Calculated properties

Formula  Space group  System  Method  Volume per atom [Å3/atom]  measured
triclinic Tl₂Cu₃(SeO₃)₆  P1̄  -  r2SCAN+U  14.4  volume = 14.19 Å³/atom (diffraction)
tetragonal Mn₂FeAl₃  P4/mmm  NSP calculation  r2SCAN meta-GGA  11.9  -